Simulation summary

When the TiGeSb(100) surface (P4/nmm) (9.2 Å thick layer) is calculated with PBE, the work function φ is 4.22 eV.

When the TaNbC2(11-20) surface (P-6m2) (7.4 Å thick layer) is calculated with r2SCAN, the work function φ is 4.12 eV.

We ran LDA on a sheet of NbMoS4 (Cm) (1 layer) and found that its work function φ is 6.27 eV.

In experiments on MoO2 (monoclinic distorted rutile, P21/c), the work function is 5.15 eV (VLEED). When the rutile molybdenum dioxide(001) surface (6.3 Å thick layer) is calculated with PBEsol, the work function φ is 4.62 eV.

When the ZrTaC2(110) surface (P4/mmm) (9.2 Å thick layer) is calculated with PW91, the work function φ is 3.48 eV.

In experiments on VO2 (P21/c), the work function is 4.81 eV. We ran RPBE on the rutile vanadium dioxide(100) surface (P4_2/mnm) (6.8 Å thick layer) and found that its work function φ is 5.50 eV.

We ran LDA on the LiCd(311) surface (Fd-3m) (7.8 Å thick layer) and found that its work function φ is 3.77 eV.

When the (110) surface of NbAs (I41md) (7.3 Å film) is calculated with PBEsol, the work function φ is 4.10 eV.

When the NiSnSb2(11-20) surface (R3m) (6.3 Å thick layer) is calculated with PBE, the work function φ is 4.29 eV.

When the ZrTiSi4(010) surface (Amm2) (5.4 Å thick layer) is calculated with LDA, the work function φ is 4.65 eV.

When a substitutional Te impurity at the As site (TeAs) in a sheet of Fe2AsI (doped with 25% tellurium) is calculated with PBE (remark: doubtful), the work function φ is 5.07 eV.

We ran PBEsol on Cl substituting for Se in a sheet of WMoS2Se2 (under +2.25% of biaxial strain in its plane, 8.33% Cl) (remark: doubtful) and found that its work function φ is 4.16 eV.